DFT results

At the r2SCAN+rVV10 level, CaGe2Cl6 [P21/c] shows a compression modulus of 14 GPa.
According to r2SCAN meta-GGA, a (1 0 0) slab of B2AsP [I-42d] has a surface formation energy of 1.8 J/m^2.
According to r2SCAN meta-GGA, LaNbSi3 [P63/mmc] has a magnetic moment per atom of 0.0 Bohr magnetons per atom.
At the r2SCAN meta-GGA level, Y2O2(O2) [C2/m] shows an elongation of the equilibrium morphology of 1.14, a degree of flatness of the equilibrium particle shape of 1, a surface area fraction of the dominant form on the equilibrium crystal shape of 58 %, a Wulff-shape surface energy Σγ_hkl A_hkl/ΣA_hkl of 1.023 J/m^2, a formation energy E_f of 5 nm NPs of -3.113 eV atom⁻¹ and a particle sphericity from the Wulff construction of 0.84.
At the r2SCAN meta-GGA level, a (10-11) slab of Nb10Ge7 [P-31m] shows a vacuum work function of 3.9 eV.
At the r2SCAN+rVV10 level, Ta5Te2 [I4/mmm] shows a ρ_calc of 13.01 g/cm^3, an E_hull (compound itself excluded from the hull) of -2 meV per atom, a cohesive energy of 6.90 eV atom⁻¹ and a density of states at the Fermi level of 0.55 per eV per atom.
At the r2SCAN meta-GGA level, 14H-silicon carbide shows a mean atomic volume of 10 Å³/atom. Experimentally, it has a volume of 10.35 Å³/atom (diffraction).
According to r2SCAN meta-GGA, NdGa3 [P63/mmc] (remark: 4f moments left out) has a magnetic moment per atom of 0.0 Bohr magnetons per atom.